Computed values

Formula	Space group	System	Functional	Remark	Result	experiment
InMnGaF6	No. 149	-	HSE06 hybrid DFT	-	largest single-site spin moment (m_max) 4.646 μ_B	-
Eu4Sb2O	No. 139	+2.4% biaxial strain in the (001) plane, other dimensions held	HSE06 hybrid DFT	-	largest single-site spin moment (m_max) 6.735 μ_B	-
MgMn2Cl6	No. 12	-	PBEsol+SOC	not the ground state	largest single-site spin moment (m_max) 4.434 μ_B; maximum magnitude of the site-projected orbital moment 0.003 μ_B	-
Fe7AlN2	No. 123	-	HSE06 hybrid DFT	-	largest single-site spin moment (m_max) 3.049 μ_B	-
Ba2NiO4	No. 227	-	PBEsol+U	-	largest single-site spin moment (m_max) 2.026 μ_B	-
ordered TiS0.75Se0.25Te	No. 156	on the lattice of Mo4S3SeTe4	HSE06 hybrid DFT	-	largest single-site spin moment (m_max) 0.925 μ_B	-
GdOH	No. 166	+1.5% biaxial strain in the (0001) plane	mTASK	-	largest single-site spin moment (m_max) 6.777 μ_B	-
MnO	Cm	at 6 GPa	N12	-	largest single-site spin moment (m_max) 4.010 μ_B	MnO (Fm-3m) at ambient pressure: ordered moment = 4.79 μB (for Mn)
CoCd	No. 191	spins up-up-down	BLYP	-	largest single-site spin moment (m_max) 1.108 μ_B; relative energy vs. the run started with all spins parallel 170.5 meV per Co atom	-
KIn2TiCl6	No. 146	-	HSE06 hybrid DFT	-	largest single-site spin moment (m_max) 0.886 μ_B	-
SrCoPdO6	No. 162	-	optPBE-vdW	-	largest single-site spin moment (m_max) 1.105 μ_B	-
Mg3ZnV2O8	R-3m	-	PBEsol+U	-	largest single-site spin moment (m_max) 1.148 μ_B	-
ZnNiO2	Pmmm	-	DFT (PBEsol)	-	largest single-site spin moment (m_max) 1.331 μ_B	-
K4NiP2	No. 166	on the lattice of K4PtP2	r2SCAN meta-GGA	-	largest single-site spin moment (m_max) 1.018 μ_B	-
Lu3MnFeSb3O14	R-3m	on the lattice of La3MnFeSb3O14	HSE06 hybrid DFT	-	largest single-site spin moment (m_max) 4.607 μ_B	-
Gd3NbO7	No. 20	+3% shear strain between [010] and [100]	r2SCAN meta-GGA	-	largest single-site spin moment (m_max) 6.750 μ_B	-
Fe3PtSi4	No. 146	-	DFT (PBEsol)	-	largest single-site spin moment (m_max) 0.720 μ_B	-
FeNbF6	Fm-3m	at 6 GPa	r2SCAN meta-GGA	-	largest single-site spin moment (m_max) 3.679 μ_B	-
Sc2FeVO6	No. 146	-1.6% biaxial strain in the (0001) plane	HSE06 hybrid DFT	-	largest single-site spin moment (m_max) 4.125 μ_B; E_strained − E_unstrained 6.969 meV/atom; mean in-plane stress (negative in compression) -6.533 GPa	-
CrFCl2	No. 71	-	DFT-LDA	-	largest single-site spin moment (m_max) 2.692 μ_B; MAE (positive for easy axis) 0.017 meV/atom; magnetocrystalline anisotropy energy per unit volume (positive values favor an easy axis) 0.148 MJ/m³; element-resolved orbital moment for the most magnetic element -0.045 μ_B	-
TiTaO4	No. 12	-	HSE06 hybrid DFT	-	largest single-site spin moment (m_max) 0.800 μ_B	-
CdMnOS	No. 59	spins parallel	DFT-LDA	-	largest single-site spin moment (m_max) 3.019 μ_B	-
CsKMoOF5	No. 44	+2% biaxial strain in the (010) plane, other dimensions held	DFT (PBEsol)	-	largest single-site spin moment (m_max) 0.851 μ_B; E_strained − E_unstrained -0.121 meV/atom; mean in-plane stress (negative in compression) 0.410 GPa	-
Cu2MnSiS3Se	No. 8	-	rev-vdW-DF2+U	-	largest single-site spin moment (m_max) 4.548 μ_B	-
BeMnS2	No. 122	-	PBEsol+SOC	-	largest single-site spin moment (m_max) 4.061 μ_B; maximum magnitude of the site-projected orbital moment 0.005 μ_B	-
MnCoCu2Te4	P-42m	-	HSE06 hybrid DFT	-	largest single-site spin moment (m_max) 4.158 μ_B	-
SmBi2O4Cl	No. 123	-	r2SCAN meta-GGA	doubtful: the cell isn't fully relaxed	largest single-site spin moment (m_max) 4.958 μ_B	-
LaMnSbO6	No. 149	-2% biaxial strain in the (0001) plane	r²SCAN+rVV10	-	largest single-site spin moment (m_max) 2.614 μ_B; element-resolved orbital moment for the most magnetic element -0.017 μ_B; E_strained − E_unstrained 10.04 meV/atom; mean in-plane stress (negative in compression) -6.218 GPa	-
LiLa2RuO6	C2/m	-2.4% biaxial strain in the (001) plane	HLE16	-	largest single-site spin moment (m_max) 2.042 μ_B	unstrained LiLa2RuO6 (P21/c): ordered moment = 2.2 μB (powder, for Ru, neutron diffraction)
MnS6F2	No. 12	-3.6% biaxial strain in the (010) plane, other dimensions held	HSE06 hybrid DFT	-	largest single-site spin moment (m_max) 4.209 μ_B	-
LiMnAu2	No. 225	spins up-up-down-down	DFT (PBEsol)	-	largest single-site spin moment (m_max) 3.851 μ_B; mean density of states in a window of roughly ±0.4 eV centred on E_F 0.446 states/eV per atom	-
Mn5S6	P-31c	-	HSE06 hybrid DFT	not the ground state	largest single-site spin moment (m_max) 4.068 μ_B	-